{"formula": "D022 Pt3V", "sg": "I4/mmm", "xc": "r²SCAN", "magnetic moment [μ_B/atom]": 0.26, "observed": "saturation moment per atom = 0.025 μB (4.2 K, high-field magnetization to 150 kOe)"}
{"formula": "Hf2AlSi2", "sg": "C2/m", "xc": "r2SCAN+SOC", "density of states N(E) averaged over approximately EF ± 0.4 eV [states/eV per atom]": 0.378}
{"formula": "Sn2Ca3O7", "sg": "Cmmm", "xc": "AM05", "orientationally averaged effective hole mass (harmonic average) [m_e]": 1.072}
{"formula": "ZnCd4MgSe6", "sg": "P3m1", "xc": "GGA-PBEsol", "orientationally averaged effective hole mass (harmonic average) [m_e]": 0.230, "Voigt–Reuss–Hill shear modulus [GPa]": 15.91, "Young's modulus (Voigt–Reuss–Hill average) [GPa]": 43.33, "elastic stiffness coefficient c11 [GPa]": 73.29, "elastic stiffness coefficient c12 [GPa]": 43.08}
{"formula": "Ni2FeTe4", "sg": "C2/m", "xc": "r²SCAN", "average volume per atom [A^3/atom]": 19.9}
{"formula": "Cd2Mg4TeSe5", "sg": "P1", "xc": "vdW-DF3-opt1", "average volume per atom [A^3/atom]": 27.9}
{"formula": "TaNbW6", "sg": "P4/mmm", "xc": "GGA-PBEsol", "remark": "doubtful: the k-mesh, or the interpolation on it, may be too coarse", "density of states N(E) averaged over approximately EF ± 0.2 eV [states/eV per atom]": 0.374}
{"formula": "InGaAl3P5", "sg": "R3m", "xc": "HSE", "computed minimum direct energy gap [eV]": 2.203}